First-principles data

- AlCu$_{2}$Ir (F$\bar{4}$3m, cubic): r2SCAN meta-GGA ΔE$_{f}$ -0.34 eV/atom
- Au2Al2SSe3 (C2): DFT-LDA (remark: doubtful: it includes the strain energy of another functional's geometry) ΔE$_{f}$ -0.48 eV/atom
- TaSb$_{2}$ (Immm, orthorhombic): r2SCAN meta-GGA ΔE$_{f}$ 0.53 eV/atom
- AuPtMg$_{2}$Ba (I4mm, tetragonal): r2SCAN meta-GGA ΔE$_{f}$ -0.74 eV/atom
- Pb2Ge3 (Imma): r2SCAN meta-GGA ΔE$_{f}$ 0.21 eV/atom
- antifluorite Mg$_{2}$C: PET-OMat-S (machine-learned potential) ΔE$_{f}$ 0.22 eV/atom
- LuYSbTe (C2/m, monoclinic): r2SCAN meta-GGA ΔE$_{f}$ -1.41 eV/atom
- RuVO$_{4}$ (Cmmm, orthorhombic): revTPSS (remark: doubtful: it includes the strain energy of another functional's geometry) ΔE$_{f}$ -1.61 eV/atom
- Sn$_{2}$SeS (C2/m, monoclinic): HSE06 hybrid DFT ΔE$_{f}$ -0.37 eV/atom
- ZrHf$_{2}$N (Cmmm, orthorhombic): rMS-RPBEl ΔE$_{f}$ -0.90 eV/atom
- Na4AgF4Br (Cm): HSE06 hybrid DFT ΔE$_{f}$ -2.19 eV/atom
- FeAs2 (I4/mcm): HSE06 hybrid DFT ΔE$_{f}$ 0.57 eV/atom [experiment: FeAs2 (Pnnm): formation enthalpy -86 kJ/mol (powder, high-temperature calorimetry by Stolyarova)]